Simulation summary

When caesium triborate (space group P2_12_12_1) (at the r²SCAN equilibrium geometry) is calculated with HISS, the calculated band gap is 8.11 eV. In experiments on it, the optical gap is 7.42 eV (absorption edge).
When Bi2CdS4 (space group C2/m) (at the r2SCAN+rVV10 geometry) is calculated with LC-ωPBE, the calculated band gap is 6.24 eV.
When Ba2BiInS5 (space group Cmc21) (on the r2SCAN+rVV10 structure) is calculated with PBEsol with ACBN0's U's, the calculated band gap is 2.19 eV. When it is measured, the optical gap is 1.55 eV (powder, 298 K, diffuse reflectance).
When trimagnesium diborate (space group Pnnm) is calculated with r2SCANh, the calculated band gap is 7.18 eV.
We ran G₀W₀@r2SCAN, plus r2SCAN's shift by spin-orbit coupling on Cs2Sb (space group Pnma) (at the r2SCAN+rVV10 geometry) and found that its calculated band gap is 1.15 eV.
We ran PBE0 on PbVO2(SeO3)F (space group Pbca) and found that its calculated band gap is 5.03 eV. When PbVO2(SeO3)F (orthorhombic) is measured, the band gap is 2.69 eV.
We ran GLLB-SC on CaAlSiN3 (space group Cc) (on the r2SCAN structure) and found that its calculated band gap is 6.28 eV. Measurements on CaAlSiN3 (Cmc21) find an optical gap of 5.3 eV (powder, absorption edge, approximate, diffuse reflection).
When Nd4InSbS9 (space group P43212) is calculated with LAK (remark: 4f levels left out), the calculated band gap is 2.87 eV. Experimentally, Nd4InSbS9 (tetragonal) has a band gap of 2.12 eV.
We ran QSGW with the vertex on Na3MoO4Cl (space group P4/nmm) (at the r²SCAN equilibrium geometry) and found that its calculated band gap is 8.21 eV.
We ran DD-RSH-CAM with spin-orbit coupling on NaIn(TeO3)2 (space group Pbca) (on the r2SCAN structure) and found that its calculated band gap is 5.48 eV.
When antimony sulfide bromide (space group Pnma) (at the r2SCAN+rVV10 geometry) is calculated with HSE06 with spin-orbit coupling, the calculated band gap is 2.30 eV. Experimentally, it has an optical gap of 2.2 eV (approximate, light absorption).
We ran DFT (r2SCAN) on CsGdZnTe3 (space group Cmcm) and found that its calculated band gap is 1.86 eV. As measured, CsGdZnTe3 (Cmcm) has an optical gap of 2.13 eV (at an unstated temperature, by optical absorption, on a single crystal).
When KZn4(BO3)3 (space group P2/c) (at the r²SCAN equilibrium geometry) is calculated with B3LYP, the calculated band gap is 5.05 eV.
We ran QSGW on antimonselite (diantimony triselenide) (at the r2SCAN+rVV10 geometry) and found that its calculated band gap is 1.61 eV. As measured, it has a band gap of 1.29 eV (orthorhombic, (Sb4Se6)n ribbons along c, single crystal, 300 K, optical absorption).
When α-tellurium(IV) oxide (space group P4_12_12) is calculated with r2SCAN+rVV10, corrected for spin-orbit coupling, the calculated band gap is 3.34 eV. In experiments on TeO2 (P41212), the optical gap is 3.75 eV (α).
We ran r2SCAN+D3 on CsTmZnTe3 (space group Cmcm) (remark: 4f levels left out) and found that its calculated band gap is 1.75 eV.
We ran r2SCANh on La2MgTiO6 (space group P21/c) (on the r2SCAN structure) and found that its calculated band gap is 4.61 eV.
We ran QSGW with the vertex on hexagonal InGaO3 (space group P6_3/mmc) (at the r²SCAN equilibrium geometry) and found that its calculated band gap is 4.67 eV. Experiment gives InGaO3 (β-Ga2O3 type, C2/m) a band gap of 3.3 eV (approximate).
We ran r2SCAN+rVV10 on spinel-type dipotassium tetracyanozincate and found that its calculated band gap is 6.50 eV.
We ran QSGW with the vertex on beta-strontium carbodiimide (at the r²SCAN equilibrium geometry) and found that its calculated band gap is 6.03 eV.
When olivine-type cadmium orthogermanate is calculated with vdW-DF-cx, the calculated band gap is 1.15 eV. Measurements on it find an optical gap of 3.15 eV (taken as an indirect transition, at an unstated temperature, from photoelectrolysis spectra).
We ran HSEsol on Cs4Ge(P2Se6)2 (space group Pca2_1) and found that its calculated band gap is 2.42 eV. Measurements on Cs4Ge(P2Se6)2 (orthorhombic) find a band gap of 2.0 eV.
When La3LuSe6 (space group Pnnm) (at the r2SCAN+rVV10 geometry) is calculated with G₀W₀@r2SCAN, plus r2SCAN's shift by spin-orbit coupling, the calculated band gap is 1.32 eV. In experiments on it, the band gap is 1.26 eV (powder, diffuse reflectance).
We ran HSE06 with spin-orbit coupling on alpha-magnesium dihydride (space group P4_2/mnm) (at the r²SCAN equilibrium geometry) and found that its calculated band gap is 4.84 eV.
When fluorite zirconium(IV) oxide is calculated with BLYP, the calculated band gap is 3.28 eV. As measured, ZrO2 (Fm-3m) has a band gap of 5.8 eV (cubic fluorite, indirect).
We ran hybrid DFT (HSE06) on dicalcium germanide (space group Pnma) and found that its calculated band gap is 0.77 eV.
When rock-salt lithium bromide (space group Fm-3m) (at the r²SCAN equilibrium geometry) is calculated with evGW0, the calculated band gap is 8.03 eV. In the lab, it shows a band gap of 7.6 eV.
We ran r2SCANh on Na2CdGe2Se6 (space group Cc) and found that its calculated band gap is 2.54 eV.
We ran evGW0 on SrMg3SiN4 (space group I41/a) (on the r2SCAN structure) and found that its calculated band gap is 4.49 eV. Experiment gives SrMg3SiN4 (I41/a) a band gap of 3.9 eV.
When corundum-type divanadium trioxide (space group R-3c) is calculated with revPBE+D3, the calculated band gap is 0.00 eV. When V2O3 (phase not stated) is measured, the band gap is 0.66 eV (70 K).
We ran HSEsol on BaLa2In2S7 (space group Pbam) and found that its calculated band gap is 2.08 eV.
When nickelous sulfate (space group Cmcm) is calculated with B3LYP, the calculated band gap is 4.70 eV.